Computed values

Task: estimate the GW (G0W0@PBE) result for cubic perovskite cesium calcium fluoride.
Answer: calculated bandgap energy 10.56 eV

Task: estimate the r²SCAN result for NbCrCuO$_{4}$ in C222$_{1}$, orthorhombic.
Answer: max. atomic spin moment m$_{s}$ 3.610 Bohr magnetons

Q: What does GGA-PBEsol give for Nb3V2N5 in Amm2 (+2% biaxial strain in the (100) plane)?
A: The longest Nb–X distance (X = first-shell neighbor) is 2.206 Å and the strain perpendicular to the (100) plane is -0.619 %.

Q: What does MACE-MPA-0 (machine-learned potential) give for ordered Hf$_{0.5}$Ti$_{0.5}$N in P$\bar{6}$m2, hexagonal (remark: without LO-TO splitting)?
A: The top zone-centre optical mode is 597 cm^-1.

Task: estimate the LDA result for ordered Cd$_{0.25}$Zn$_{0.75}$O in Cm, monoclinic (remark: doubtful: the gap is so narrow that the bands may be inverted).
Answer: electron effective mass 0.06 m0

Q: What does PBE+U give for InMnNaF$_{6}$ in P321, trigonal?
A: The V/N is 14.4 Å3/atom.

Task: estimate the PET-MAD-S 1.6+D3(BJ) (machine-learned potential) result for Bi$_{2}$S$_{3}$ (bismuth sulfide) in R$\bar{3}$m, rhombohedral.
Answer: softest optical mode frequency at q = 0 (negative if unstable) 41.51 cm^-1

Task: estimate the GGA-PBEsol result for ordered Si$_{0.5}$Ge$_{0.2}$Sn$_{0.3}$ in R3m, rhombohedral (remark: doubtful).
Answer: density of states within about 0.2 eV of the Fermi energy 0.143 states/eV per atom

Q: What does TPSS give for TiRuSr$_{2}$O$_{6}$ in P4/mmm, tetragonal (remark: doubtful)?
A: The net magnetization is 0.07 Bohr magnetons per atom.

Task: estimate the PET-OMat-S+D3(BJ) (machine-learned potential) result for CdTeMoO6 in P-421m (+2.4% biaxial strain in the (001) plane).
Answer: strain energy 8.236 meV per atom and direction-averaged in-plane stress σ$_{ip}$ (positive for tension) 3.717 GPa

Q: What does GGA-PBE give for ordered Mg$_{0.5}$Zn$_{0.5}$O in P3m1, trigonal (-1.6% [11$\bar{2}$0] uniaxial strain)?
A: The lattice constant a is 3.302 Å, the c-axis lattice parameter is 5.233 Å, the calculated density is 4.135 g/cm³, the mean distance to the closest neighbouring atom is 1.991 Å, the minimum first-shell coordination distance d$_{min}$ of O is 1.979 Å and the longest O–X distance (X = first-shell neighbor) is 2.007 Å.

Task: estimate the r²SCAN result for SnSi5 in P3m1 (remark: doubtful: the gap is so narrow that the bands may be inverted).
Answer: electron effective mass 0.28 m0

Task: estimate the GGA-PBE result for ordered Hf$_{0.5}$Ti$_{0.5}$O$_{2}$ in Cm, monoclinic (+1% [010] uniaxial strain).
Answer: longest O–X distance (X = first-shell neighbor) 2.359 Å and strain averaged over the two transverse directions -0.268 %

Task: estimate the vdW-DF2 result for AgAu$_{3}$Pd$_{2}$ in C2/m, monoclinic (+1% (001) biaxial strain).
Answer: V/N 19.7 Å3/atom

Task: estimate the PBEsol+U result for ordered Hf$_{0.5}$Zr$_{0.5}$O$_{2}$ in P$\bar{4}$m2, tetragonal.
Answer: calculated minimum vertical band gap 4.212 eV

Task: estimate the GGA-PBEsol result for NbTiHf$_{2}$N$_{4}$ in Cmmm, orthorhombic (+1% (001) biaxial strain).
Answer: V/N 10.8 Å3/atom

Q: What does MACE-MPA-0 (machine-learned potential) give for CuW$_{2}$Ti$_{2}$ in Cm, monoclinic (remark: without LO-TO splitting)?
A: The top zone-centre optical mode is 237 cm^-1.

Task: estimate the GGA-PBEsol result for Zn$_{3}$SeTe$_{2}$ in I$\bar{4}$m2, tetragonal (-1.2% [001] uniaxial strain).
Answer: V/N 25.9 Å3/atom

Q: What does GGA-PBEsol give for h-MgO in P63/mmc (remark: doubtful: it includes the strain energy of another functional's geometry)?
A: The total energy with respect to the NaCl-type structure is 64.49 meV per atom.

Task: estimate the GGA-PBEsol result for ScY$_{2}$Ba$_{4}$SbSe$_{10}$ in Cm, monoclinic.
Answer: enthalpy of formation -1.71 eV/atom

Task: estimate the PET-OMat-S (machine-learned potential) result for Al2PAs in R3m.
Answer: VRH shear modulus G 42.73 GPa, modulus of elasticity (Hill average) 107.4 GPa, elastic stiffness coefficient c$_{11}$ 138.1 GPa, elastic stiffness coefficient c$_{12}$ 45.57 GPa, elastic stiffness coefficient c$_{13}$ 36.98 GPa and elastic stiffness coefficient c$_{33}$ 147.8 GPa

Q: What does LDA give for Mg$_{4}$CI$_{4}$ in I4/mmm, tetragonal?
A: The electron effective mass is 0.09 m0.

Q: What does r²SCAN give for hexagonal barium titanate in P6$_{3}$/mmc, hexagonal?
A: The calculated bandgap energy is 2.24 eV.
As measured, BaTiO3 (P4mm) has a band gap of 3.23 eV.

Task: estimate the GFN1-xTB (tight binding) result for 4H-silicon carbide (+1% [11$\bar{2}$0] uniaxial strain) (remark: without LO-TO splitting).
Answer: top zone-centre optical mode 756 cm^-1
Measurements on unstrained SiC (3-layer polytype, F-43m) find a highest zone-centre phonon of 795 cm⁻¹ (Raman).